Al2NP (space group R3m) / revPBE / formation energy -0.61 eV per atom
YHfCo11 (space group Imm2), +2.25% shear strain between [001] and [010] / PET-OMat-S (machine-learned potential) / energy relative to the unstrained cell 0.897 meV/atom / shear stress 0.982 GPa
In6GaP5As2 (space group I4mm, #107) / PET-OMat-S (machine-learned potential) / volume 22.0 Å³ per atom
LiNbCl6 (space group R-3) / PW91 / volume 25.9 Å³ per atom
CaIn2Si2 (space group P4mm, #99), (001)-plane biaxial strain: +1% / AM05 / volume 27.7 Å³ per atom
Mo2GaC MAX phase (space group P63/mmc, #194), (0001)-plane biaxial strain: -2.4% / DFT-r2SCAN / density of states within about 0.2 eV of the Fermi level 0.521 states/eV per atom
MgSnZn2O4 (space group P-42m, #111) / DFT-PBEsol (remark: doubtful) / hole mass (harmonic mean over directions) 1.632 m_e
Al2GaNAs2 (space group P3m1, #156) / DFT-HSE06 / computed band gap 0.00 eV
Pr2Cr15Pb2C3 (space group R-3m) / DFT-PBE / lattice constant a 9.032 Å / lattice constant c 12.84 Å
cubic perovskite LaAlO3, shear strain of +1.12% between the [001] and [110] directions / DFT-PBE / electron effective mass 0.59 electron masses
Cs2SnBr3I3 (space group Fmm2, #42), (100)-plane biaxial strain: +2.4% / DFT-PBE / lattice constant a 11.30 Å / lattice constant b 11.99 Å / lattice constant c 12.05 Å / density 4.085 g/cm³ / mean distance to the nearest neighbour 3.066 Å / shortest distance from Br to its first shell of neighbours 2.672 Å
Co3AlB2 (space group P6422, #181) / DFT-PBE / formation energy -0.32 eV per atom
ordered AlTe0.5Se0.5 (space group R3m, #160) / optB88-vdW / shear modulus (Hill average) 19.95 GPa / Young's modulus (Hill average) 49.84 GPa / elastic constant C11 80.93 GPa / elastic constant C12 23.52 GPa / elastic constant C13 15.03 GPa
L10 PdNi (space group P4/mmm) / DFT-PBEsol / volume 12.6 Å³ per atom
CuAgInSn (space group P3m1, #156), (10-10)-plane biaxial strain: +1% / DFT-r2SCAN / density of states within about 0.2 eV of the Fermi level 0.365 states/eV per atom / mean Fermi velocity 9.846 10⁵ m/s
Al3PAs2 (space group P3m1, #156) / PET-MAD-S 1.6 (machine-learned potential) (remark: without LO-TO splitting) / highest zone-center phonon 430 cm⁻¹
L12 Ni3Ga / DFT-PBEsol (remark: without LO-TO splitting) / highest zone-center phonon 269 cm⁻¹
SiWO5 (space group I4mm, #107), at 3 gigapascals / DFT-PBE / lattice constant a 4.937 Å / lattice constant c 8.498 Å / density 4.681 g/cm³ / mean distance to the nearest neighbour 1.716 Å / shortest distance from Si to its first shell of neighbours 1.686 Å / longest distance from Si to its first shell of neighbours 1.710 Å
SnO2 (space group Pbcn, #60), with the lattice vectors of TiO2 / DFT-PBEsol / electron effective mass 0.25 electron masses; vs measured: unstrained SnO2 (P42/mnm): electron mass 0.3 m_e (density-of-states)
Pd3Co5Si8 (space group Cm, #8), +1% axial strain in the [100] direction / DFT-PBE / volume 13.0 Å³ per atom
Li2AgSb (space group Cmcm, #63), (001)-plane biaxial strain: +2.4% / DFT-PBE / volume 21.5 Å³ per atom; vs measured: unstrained Li2AgSb (F-43m): volume 17.83 Å³/atom (diffraction)
Rb2TeO3 (space group C2/m) / SevenNet-l3i5 (machine-learned potential) / formation energy -1.50 eV per atom
Sn2PtTe3S2Se (space group P3m1) / PBE+D3(BJ) / volume 24.4 Å³ per atom
CsH (space group Pm-3m, #221) / SevenNet-0 (machine-learned potential) / shear modulus (Hill average) 6.25 GPa / Young's modulus (Hill average) 17.03 GPa / elastic constant C11 47.38 GPa / elastic constant C12 7.35 GPa / elastic constant C44 2.08 GPa / Poisson's ratio (Hill average) 0.363
PtNi3Si4 (space group R3, #146) / DFT-PBE / volume 12.4 Å³ per atom
Li2AlBZrO6 (space group R3m, #160) / DFT-PBEsol / formation energy -2.53 eV per atom
Ag2ClBr (space group P3m1) / SevenNet-l3i5 (machine-learned potential) / volume 29.7 Å³ per atom
V2ZrSi2 (space group I4/mmm, #139) / MACE-MPA-0 (machine-learned potential) / formation energy -0.61 eV per atom
Sr2SnRuO6 (space group P4/mmm) / DFT (LDA) (remark: doubtful) / volume 12.5 Å³ per atom
KLaBi (space group I4/mmm, #139) / DFT-PBE / volume 42.0 Å³ per atom
Ba2ScTaO6 (space group P4/mmm, #123) / DFT-r2SCAN / lowest optical phonon at the zone centre (negative if imaginary) -99.96 cm⁻¹ / mean electronic relative permittivity 4.648 / long-wavelength refractive index (mean over directions) 2.156
SiC (space group R-3m), -1.6% uniaxial strain along [11-20] / AM05 (remark: without LO-TO splitting) / highest zone-center phonon 949 cm⁻¹; vs measured: unstrained SiC (3-layer polytype, F-43m): highest zone-centre phonon 795 cm⁻¹ (Raman)